DFT results

hexagonal sodium fluoride (P63/mmc) | r2SCAN+rVV10 | net spin moment 0.00 μB per atom
Sr2CaF6 (I4/mmm) | HSE | theoretical bandgap 9.13 eV
CaPoO3 (Pna21), (001) surface | r²SCAN | E_surf 0.52 J m-2
cubic cesium potassium antimonide (110) surface | r2SCAN+rVV10 | ionization potential (semilocal DFT) 3.02 eV | electron affinity χ from a semilocal functional 1.26 eV; vs experiment: CsK2Sb (Fm-3m): ionisation energy 2.1 eV (film); CsK2Sb (cubic, Fm-3m): electron affinity 1.1 eV (p-type)
orthorhombic Nd2YSbO7 (C2221) | GGA-PBEsol | average volume per atom 14.2 Å3/atom
tetragonal K8OsTa7O23N (P4mm) | r²SCAN | G 114 GPa | Young's modulus E 282 GPa
Ba2HfZrO6 (Fm-3m) | r²SCAN | high-frequency dielectric constant 4.41 | lowest zone-center optical phonon frequency 43 cm^-1 | frequency of the highest optical mode at the Γ point (LO–TO splitting included) 808 cm^-1
BaSnAs2 (I4/mcm), (112) surface | r2SCAN+rVV10 | E_surf 0.70 J m-2
Gd3Mg2Si3O11N (I-4) | HSE | theoretical bandgap 3.61 eV
orthorhombic La6Cu5Sb8 (120) surface (P2221) | r²SCAN | E_vac − E_F 3.92 eV
orthorhombic CsAg2VS4 (Ama2) | r2SCAN+rVV10 | bulk modulus B 20 GPa
monoclinic indium tantalate | r²SCAN | E_form -2.63 eV per atom
tetragonal LiAlGe2N4 (I-42m) | r²SCAN | mass density 4.60 g/cm^3 | energy relative to the most stable decomposition products 41 meV atom⁻¹ | cohesive energy of the solid 4.73 eV per atom
monoclinic KC3ON4H (C2/c), NSP calculation | r²SCAN | mass density 2.11 g/cm^3 | cohesive energy of the solid 5.27 eV per atom
trigonal NiCuSb2 (20-21) surface (P-3m1), NSP calculation | r²SCAN | E_surf 0.75 J m-2
monoclinic Mn3O2(TeO3)2 (C2) | r2SCAN+U+rVV10 (remark: the magnetic order is undecided) | energy gain of the FM state over the most stable alternative spin configuration -19 meV per magnetic atom
MgHfN2 (I41/amd) | HSE | average volume per atom 11.2 Å3/atom
monoclinic KMg2V4Si8O24 (P2), neutral vacancy on the oxygen sublattice (v_O) | r²SCAN | vacancy-induced change in total magnetic moment 1.88 Bohr magnetons
orthorhombic FeCo2Si3 (013) surface (P212121) | r²SCAN | E_vac − E_F 5.08 eV
monoclinic Ag2HgGeTe2S2 (C2) | r2SCAN+rVV10 | net spin moment 0.00 μB per atom
ZnSb2O6 (P42/mnm) | HSE | theoretical bandgap 2.77 eV; vs experiment: band gap 3.31 eV (single crystal, 295 K, UV-vis absorption edge)
Mg6Zn5In2Sb2O18F2 (I-4), (100) surface | r²SCAN | E_surf 1.26 J m-2
Bi2O3 (P-421c), (100) surface | r²SCAN | E_surf 0.39 J m-2
BaSrRhTaO6 (F-43m) | r²SCAN | E_form -2.73 eV per atom
Mg2Ti3O8 (P4332) | HSEsol | net spin moment 0.00 μB per atom
tetragonal Ca3Ga2Te2O12 (I41/acd) | HSE | theoretical minimum direct band gap 4.23 eV
In2SeS2 (P-3m1) | r²SCAN | G 13 GPa | Young's modulus E 32 GPa
orthorhombic La21Ga20 (Cmmm) | r2SCAN+rVV10 | E_form -0.63 eV per atom
rhombohedral CuZnScS3 (R3m) | r²SCAN | E_form -1.31 eV per atom
MgTaNbO6 (P-421m) | HSE | theoretical minimum direct band gap 3.86 eV
orthorhombic Mn5Rh4Au4Sn (Pmmn) | r²SCAN (remark: the magnetic order is undecided) | maximum local magnetic moment 4.10 Bohr magnetons | J_s 1.22 T | modulus of the electron spin polarization P(E_F) 2 %
monoclinic Cs3Ta2As4O12Cl (P21/m) | r²SCAN | average volume per atom 20.6 Å3/atom